DFT results

* B1 cesium bromide: GW (G₀W₀@PBE) theoretical bandgap energy 6.88 eV; vs expt.: CsBr (Pm-3m): band gap 7.3 eV
* 4H-SiC (space group P63mc), +1% biaxial strain in the (0001) plane: revPBE volume 10.9 Å³ per atom; vs expt.: unstrained SiC (R3m): volume 10.34 Å³/atom (diffraction)
* WN (space group P-6m2), on the lattice of TaN: DFT (PBE) bulk modulus 292 GPa; vs expt.: unstrained WN (P-6m2): bulk modulus 383 GPa
* Mo4S5SeTe2 (space group P3m1): DFT-LDA N(E) within ~0.4 eV of EF 0.101 states/eV per atom
* NbBiSr2O6 (space group P4/mmm): LAK (remark: doubtful: it includes the strain energy of another functional's geometry) enthalpy of formation -2.47 eV per atom
* Sn2ZrTiO4S2 (space group I4mm): DFT-LDA (remark: doubtful) conduction-band effective mass 1.08 m_e
* GaSb (space group I-4m2), -2.25% uniaxial strain along [110]: DFT-LDA volume 21.9 Å³ per atom
* Ni3Co3FeMn (space group R-3m), (0001) biaxial strain, ε = +1.5%: DFT (PBE) magnetic moment 1.48 μ_B/atom
* AlSc3O6 (space group R3): PW91 (remark: doubtful) hole conductivity effective mass (directional harmonic mean) 1.392 m_e
* ZrNbF6 (space group Fm-3m), on the lattice of ZrVF6: r2SCAN meta-GGA average nearest-neighbor distance 2.033 Å, average nearest-neighbor distance at the 6-coordinate Nb site 2.042 Å
* CdCuO2 (space group P3m1): DFT (PBEsol) theoretical bandgap energy 0.00 eV
* FeAgNa2O3 (space group P21/c): PBE+U magnetic moment 0.00 μ_B/atom